First-principles data

Compound, Symmetry, System, Functional, Remark, Result, measured
In3GaP4, R-3m, -, r2SCAN meta-GGA, doubtful, "near-Fermi-level density of states (DOS, window half-width ≈ 0.2 eV) 0.464 states/eV per atom", -
PtPd2Al, P4/mmm, on the lattice of PtPd2In, DFT-LDA, -, "near-Fermi-level density of states (DOS, window half-width ≈ 0.2 eV) 0.828 states/eV per atom; mean Fermi velocity ⟨vF⟩ 3.469 10⁵ m/s", -
NiIr5, Cmmm, "+2% biaxial strain in (001), no Poisson relaxation", DFT-LDA, -, "near-Fermi-level density of states (DOS, window half-width ≈ 0.2 eV) 1.348 states/eV per atom", -
Nd2MnO4, I4/mmm, on the lattice of Nd2CuO4, DFT (PBEsol), "doubtful: the average over energy may be far from the value at the Fermi level itself, and can even change the other way", "near-Fermi-level density of states (DOS, window half-width ≈ 0.2 eV) 1.907 states/eV per atom", -
Ba2ScBiN6, P4/mmm, uniaxially strained by +2.4% along [110], r2SCAN meta-GGA, -, "near-Fermi-level density of states (DOS, window half-width ≈ 0.2 eV) 1.059 states/eV per atom; ΔE vs. the undeformed cell 1.437 meV/atom; stress along the uniaxial loading direction (positive for tension) 1.319 GPa", -
Fe3CuSi4, R3, -, HSE06 hybrid DFT, -, "near-Fermi-level density of states (DOS, window half-width ≈ 0.2 eV) 0.132 states/eV per atom; spin polarization ratio near the Fermi energy 94.76 %; maximum site-projected spin moment 1.248 Bohr magnetons", -
Cu3AsTe4, I-42m, shear strain of +4.5% between the [110] and [001] directions, HSE12s, -, "near-Fermi-level density of states (DOS, window half-width ≈ 0.2 eV) 0.141 states/eV per atom", -
LiNi2Al, P4/mmm, -, DFT-LDA, -, "near-Fermi-level density of states (DOS, window half-width ≈ 0.2 eV) 0.405 states/eV per atom; mean Fermi velocity ⟨vF⟩ 4.939 10⁵ m/s", -
MgMnRh2, Fm-3m, -, LDA (VWN), not the ground state, "near-Fermi-level density of states (DOS, window half-width ≈ 0.2 eV) 1.112 states/eV per atom; mean Fermi velocity ⟨vF⟩ 2.239 10⁵ m/s; spin polarization ratio near the Fermi energy 60.34 %; maximum site-projected spin moment 3.292 Bohr magnetons", -
PtSnMoSe6, P3m1, -, MS-PBEl, -, "near-Fermi-level density of states (DOS, window half-width ≈ 0.2 eV) 0.173 states/eV per atom", -
double perovskite Sr2CuWO6, -, -, DFT-LDA, -, "near-Fermi-level density of states (DOS, window half-width ≈ 0.2 eV) 0.308 states/eV per atom", -
ZrSeTe, C2/m, -1.6% uniaxial strain along [010], r²SCAN+D3(BJ), -, "near-Fermi-level density of states (DOS, window half-width ≈ 0.2 eV) 0.115 states/eV per atom; ΔE vs. the undeformed cell 1.981 meV/atom; stress along the uniaxial loading direction (positive for tension) -1.341 GPa", -
Ti4CuAl5, P4/mmm, -, r2SCAN meta-GGA, -, "near-Fermi-level density of states (DOS, window half-width ≈ 0.2 eV) 0.653 states/eV per atom", -
ordered ScP0.8Sb0.2, R-3m, in the Y5P4Sb lattice, vdW-DF2, -, "near-Fermi-level density of states (DOS, window half-width ≈ 0.2 eV) 0.228 states/eV per atom", -
L12 Fe3Pt, -, -, AM05, -, "near-Fermi-level density of states (DOS, window half-width ≈ 0.2 eV) 1.120 states/eV per atom; mean Fermi velocity ⟨vF⟩ 2.990 10⁵ m/s; spin polarization ratio near the Fermi energy -41.85 %; maximum site-projected spin moment 2.603 Bohr magnetons; total energy with respect to the P2/m structure -21.71 meV/atom", ordered moment = 2.7 μB (for Fe)
PtNi2In4, R-3m, -1.5% uniaxial strain along [0001], mBEEF, -, "near-Fermi-level density of states (DOS, window half-width ≈ 0.2 eV) 0.562 states/eV per atom", -
RuZrNbN2, R3m, uniaxially strained by -3% along [0001], AM05, -, "near-Fermi-level density of states (DOS, window half-width ≈ 0.2 eV) 0.631 states/eV per atom", -
Ru2Al3, I4/mmm, -, rSCAN, -, "near-Fermi-level density of states (DOS, window half-width ≈ 0.2 eV) 0.245 states/eV per atom", -
V5CuFe4, P4/mmm, -, LDA (VWN), -, "near-Fermi-level density of states (DOS, window half-width ≈ 0.2 eV) 1.300 states/eV per atom; maximum site-projected spin moment 0.000 Bohr magnetons", -
Sb2CuTe4, P3m1, in the Sb2AgTe4 lattice, r2SCAN meta-GGA, -, "near-Fermi-level density of states (DOS, window half-width ≈ 0.2 eV) 0.450 states/eV per atom", -
CaC2-type YC2, -, shear strain of +5.4% between the [100] and [001] directions, vdW-DF, -, "near-Fermi-level density of states (DOS, window half-width ≈ 0.2 eV) 0.262 states/eV per atom; mean Fermi velocity ⟨vF⟩ 9.019 10⁵ m/s", -
CaMgNiGa2, P4/mmm, -, LAK, -, "near-Fermi-level density of states (DOS, window half-width ≈ 0.2 eV) 0.447 states/eV per atom", -
Ca2Ir2Pb, Immm, -, r2SCAN meta-GGA, -, "near-Fermi-level density of states (DOS, window half-width ≈ 0.2 eV) 0.457 states/eV per atom", -
hexagonal Mn3Ge, P63/mmc, +1.5% uniaxial strain along [0001], LAK, -, "near-Fermi-level density of states (DOS, window half-width ≈ 0.2 eV) 0.678 states/eV per atom; spin polarization ratio near the Fermi energy -41.73 %; maximum site-projected spin moment 3.652 Bohr magnetons", "unstrained Mn3Ge (hexagonal, breathing kagome, P63/mmc): ordered moment = 2.2 μB (for Mn, 10 K, polarized neutron diffraction)"
Mg3La3IrPd2, P-62m, -, N12, -, "near-Fermi-level density of states (DOS, window half-width ≈ 0.2 eV) 0.768 states/eV per atom", -
Nb4Fe5Ge, P4/mmm, -, DFT (PBEsol), -, "near-Fermi-level density of states (DOS, window half-width ≈ 0.2 eV) 0.797 states/eV per atom; spin polarization ratio near the Fermi energy 56.61 %; maximum site-projected spin moment 1.177 Bohr magnetons", -
Sc2In2C, R-3m, -, HSE06 hybrid DFT, "doubtful: the k-mesh, or the interpolation on it, may be too coarse", "near-Fermi-level density of states (DOS, window half-width ≈ 0.2 eV) 0.317 states/eV per atom", -
Ni2Co5Cu, Cmmm, -, r2SCAN meta-GGA, -, "near-Fermi-level density of states (DOS, window half-width ≈ 0.2 eV) 0.855 states/eV per atom; spin polarization ratio near the Fermi energy -70.03 %; maximum site-projected spin moment 1.974 Bohr magnetons; atomic orbital magnetic moment (most magnetic element) 0.081 Bohr magnetons", -
CuSe, I4/m, in the AuSe lattice, HSE06 hybrid DFT, -, "near-Fermi-level density of states (DOS, window half-width ≈ 0.2 eV) 0.339 states/eV per atom", -
HfAgZn6, P4/mmm, -, r2SCAN meta-GGA, -, "near-Fermi-level density of states (DOS, window half-width ≈ 0.2 eV) 0.290 states/eV per atom", -
ordered ScSe0.2S0.8, R-3m, -, r2SCAN meta-GGA, -, "near-Fermi-level density of states (DOS, window half-width ≈ 0.2 eV) 0.562 states/eV per atom; GH 57.48 GPa; Young's modulus (Voigt–Reuss–Hill average) 145.2 GPa; C11 175.1 GPa; C12 53.20 GPa; C13 77.24 GPa", -
ZrTiVN3, P3m1, (0001) plane strained biaxially by +1.6%, r2SCAN meta-GGA, -, "near-Fermi-level density of states (DOS, window half-width ≈ 0.2 eV) 0.526 states/eV per atom; ΔE vs. the undeformed cell 7.155 meV/atom; average of the two in-plane principal stresses (tension taken as positive) 6.814 GPa", -